DFT results

* Bi2HgO4 (P21/c): HSE06 theoretical smallest valence-to-conduction band separation at the same k-point 3.28 eV
* BaSr2Sn2O7 (No. 136): HSE06 theoretical smallest valence-to-conduction band separation at the same k-point 3.65 eV, theoretical Eg (with SOC) 3.65 eV
* Na3VSe4 (No. 14): HSE06 theoretical smallest valence-to-conduction band separation at the same k-point 1.87 eV
* ThRu4Si6 (No. 121): HSE06 theoretical smallest valence-to-conduction band separation at the same k-point 0.59 eV, theoretical Eg (with SOC) 0.31 eV
* Be2AlSbTe2 (No. 44): HSE06 theoretical smallest valence-to-conduction band separation at the same k-point 2.06 eV, theoretical Eg (with SOC) 1.79 eV
* Ca3Cd(O2)4 (P2): r²SCAN theoretical smallest valence-to-conduction band separation at the same k-point 3.20 eV
* LuAg3Sb2S6 (No. 146): HSE06 theoretical smallest valence-to-conduction band separation at the same k-point 2.47 eV
* LiBa2BiSe (P63/mmc): HSE06 theoretical smallest valence-to-conduction band separation at the same k-point 1.90 eV, theoretical Eg (with SOC) 0.71 eV
* SrCaAlTaO6 (No. 82): r²SCAN theoretical smallest valence-to-conduction band separation at the same k-point 4.39 eV
* LaAc3O3(O2)3 (No. 2): HSE06 theoretical smallest valence-to-conduction band separation at the same k-point 5.05 eV, theoretical Eg (with SOC) 4.92 eV, ρ 7.81 g cm⁻³, ΔE vs. competing phases 57 meV per atom
* Ba3HfTi2N6 (No. 129): r²SCAN theoretical smallest valence-to-conduction band separation at the same k-point 0.91 eV
* MgGaAlTe4 (I-4): r²SCAN theoretical smallest valence-to-conduction band separation at the same k-point 2.16 eV
* ordered Mg0.5Cd0.5S (No. 122): HSE06 theoretical smallest valence-to-conduction band separation at the same k-point 3.27 eV, theoretical Eg (with SOC) 3.25 eV
* LiSr3AlAs2Se2 (No. 10): r2SCAN+rVV10 theoretical smallest valence-to-conduction band separation at the same k-point 1.27 eV
* Ru3O3F8 (No. 124): HSE06 theoretical smallest valence-to-conduction band separation at the same k-point 2.01 eV
* Ag5Au2In5(SO4)12 (No. 2): HSE06 theoretical smallest valence-to-conduction band separation at the same k-point 2.44 eV, theoretical Eg (with SOC) 2.26 eV, ρ 3.98 g cm⁻³
* GaAlB2O6 (No. 15): HSE06 theoretical smallest valence-to-conduction band separation at the same k-point 6.51 eV, theoretical Eg (with SOC) 6.06 eV
* Na2PdSnSe4 (I4/mcm): HSE06 theoretical smallest valence-to-conduction band separation at the same k-point 2.08 eV, theoretical Eg (with SOC) 1.79 eV
* Sr2Pt(OH)2S2 (No. 12): HSE06 theoretical smallest valence-to-conduction band separation at the same k-point 2.67 eV, ρ 4.78 g cm⁻³, ΔE vs. competing phases 64 meV per atom
* AgAl5S8 (No. 51): HSE06 theoretical smallest valence-to-conduction band separation at the same k-point 2.58 eV, theoretical Eg (with SOC) 2.48 eV
* LSO (lutetium monosilicate): HSE06 theoretical smallest valence-to-conduction band separation at the same k-point 6.32 eV [observed: optical gap = 6.6 eV (8 K)]
* LaYSiPoO4 (No. 57): HSE06 theoretical smallest valence-to-conduction band separation at the same k-point 2.39 eV
* BeB12N2 (No. 166): HSE06 theoretical smallest valence-to-conduction band separation at the same k-point 3.82 eV
* lead aluminate (No. 1): HSE06 theoretical smallest valence-to-conduction band separation at the same k-point 5.06 eV, theoretical Eg (with SOC) 4.68 eV